Mg6Zn2CN (P4/mmm) was studied in WC, where its density of states within about 0.2 eV of the Fermi level equals 0.332 states/eV per atom.
Within GFN1-xTB (tight binding), Ga3AlIn2N6 (No. 157) (uniaxially strained by +3% along [1-100]) is found to have a volume of 14.3 Å³/atom.
Within PBEsol, Mg4HfTiSe8 (No. 17) is found to have a mean electron mass of 0.94 m_e.
Within PBEsol+D3(BJ), GaAl2As3 (I-4m2) (+2% uniaxial strain along [001]) is found to have a hole mass (harmonic mean over directions) of 0.185 m_e, an energy relative to the unstrained cell of 2.071 meV/atom and a uniaxial stress, positive in tension of 1.520 GPa.
CoRuSi2 (No. 99) was studied in PET-OMat-S (machine-learned potential), where its volume equals 12.4 Å³/atom.
Within PBEsol, TiV3Co4Si4 (Pm) (+1.6% uniaxial strain along [100], other dimensions held) is found to have a mean distance to the nearest neighbour of 2.330 Å, a shortest distance from Si to its first shell of neighbours of 2.224 Å and a longest distance from Si to its first shell of neighbours of 2.592 Å.
Within r2SCAN, Ba4PdO6 (No. 167) (+2.4% equibiaxial strain in (10-10)) (remark: doubtful) is found to have a mean electron mass of 2.24 m_e.
TaW3 (No. 166) was studied in LDA, where its calculated band gap equals 0.00 eV.
ordered Ge0.375Si0.625 (No. 8) (uniaxially strained by +0.75% along [100]) was studied in PBEsol (remark: without LO-TO splitting), where its top optical phonon equals 486 cm-1.
zincblende boron phosphide was studied in LDA, where its shear modulus (Hill average) equals 171.9 GPa, its Young's modulus (Hill average) equals 387.2 GPa, its elastic constant C11 equals 359.8 GPa, its elastic constant C12 equals 79.20 GPa and its elastic constant C44 equals 196.9 GPa. Measurements on it find a shear modulus of 136 GPa, a Young's modulus of 324 GPa, a C11 of 315 GPa (293 K), a C12 of 100 GPa (zincblende, 298 K, Brillouin scattering) and a C44 of 160 GPa (zincblende, 298 K, Brillouin scattering).
Within PBE, BaSrZr2O6 (Imm2) (remark: doubtful: the cell may not be fully relaxed) is found to have a volume of 14.9 Å³/atom.
A sheet of ZnCl2 was studied in rSCAN, where its ionization energy equals 8.24 eV.
Within PBEsol, ordered Cd0.6Hg0.4Se (No. 119) (-2.4% equibiaxial strain in (110)) is found to have a volume of 28.1 Å³/atom.
Within PBEsol, CdZnSi2O6 (R3) (+3% uniaxial strain along [1-100], other dimensions held) is found to have an energy relative to the unstrained cell of 9.654 meV/atom and a uniaxial stress, positive in tension of 10.24 GPa.
Within PET-OMAD-S+D3(BJ) (machine-learned potential), alpha-Bi2SeO5 (+1.6% equibiaxial strain in (001)) is found to have a volume of 15.6 Å³/atom. Experiment gives unstrained Bi2SeO5 (Aem2) a volume of 15.91 Å³/atom (293 K, diffraction).
AlB5N6 (No. 38) was studied in PBE0@PBE, where its calculated smallest direct gap equals 5.439 eV.
Within EAM (force field), Fe2CoPt (No. 63) (remark: without LO-TO splitting) is found to have a top optical phonon of 319 cm-1.
ordered CdSe0.5Te0.5 (No. 115) (-1.6% equibiaxial strain in (001)) was studied in HSE06@PBE, where its calculated smallest direct gap equals 1.179 eV.
rutile VO2 (P42/mnm) was studied in r2SCAN (remark: doubtful), where its lowest optical phonon at the zone centre (negative if imaginary) equals -291.8 cm⁻¹.
Within PBE, tetrairon nitride (No. 221) is found to have a net moment of 1.94 μB/atom. Measurements on Fe4N (Pm-3m) find a saturation moment per atom of 1.77 μB (γ′, antiperovskite, 0 K).
Within GLLB-SC, a free-standing 2D crystal of GaSnSbS4 is found to have a hole mass (harmonic mean over directions) of 0.435 m_e.
alpha-alumina (pressure: 6 GPa) was studied in PBEsol, where its calculated band gap equals 6.32 eV. Experimentally, Al2O3 (α, R-3c) at ambient pressure has a band gap of 8.7 eV (single crystal).
Mg2SnGeO6 (R3) was studied in PBEsol, where its mean electron mass equals 0.32 m_e.
A free-standing 2D crystal of ordered PtS0.5Se1.5 (with the lattice vectors of Ge2SSe3) was studied in HSE03 (remark: doubtful), where its ionization energy equals 5.70 eV.
W4GaS8 (No. 216) (+1.5% equibiaxial strain in (001)) was studied in PBE (remark: doubtful: the average over energy may be far from the value at the Fermi level itself, and can even change the other way), where its density of states within about 0.4 eV of the Fermi level equals 0.373 states/eV per atom.
ordered SnS0.5Se1.5 (No. 156) was studied in HSE03, where its calculated smallest direct gap equals 1.434 eV.
RuNiAl2 (No. 123) (uniaxially strained by -0.5% along [100]) was studied in PBEsol, where its lowest optical phonon at the zone centre (negative if imaginary) equals 167.6 cm⁻¹.
Within MACE-MPA-0 (machine-learned potential), Zr5WN6 (No. 12) is found to have a shear modulus (Hill average) of 108.8 GPa, a Young's modulus (Hill average) of 286.7 GPa, a Poisson's ratio (Hill average) of 0.318, a longitudinal speed of sound in a polycrystal of 6.947 km/s, a transverse speed of sound in a polycrystal of 3.590 km/s and an elastic Debye temperature of 524.6 K.
wurtzite magnesium oxide (+2% equibiaxial strain in (10-10)) was studied in PBE, where its lowest optical phonon at the zone centre (negative if imaginary) equals 175.9 cm⁻¹ and its mean electronic relative permittivity equals 3.001. When unstrained MgO (cubic, Fm-3m) is measured, the electronic permittivity is 2.964.
Within PBEsol, ordered Sc0.25Ga0.75N (No. 221) (+1.5% equibiaxial strain in (110)) is found to have a volume of 10.2 Å³/atom.
Within optB88-vdW, infinite-layer SrFeO2 (No. 123) (ferromagnetic order) is found to have a density of states within about 0.4 eV of the Fermi level of 0.478 states/eV per atom, a spin polarisation near the Fermi level of -67.72 % and a largest spin moment on one atom of 2.929 μB. As measured, SrFeO2 (P4/mmm) has an ordered moment of 3.6 μB (for Fe, at 10 K, by neutron diffraction, on a powder).
Ge8S3Se4Te (Pm) was studied in GLLB-SC, where its hole mass (harmonic mean over directions) equals 0.485 m_e.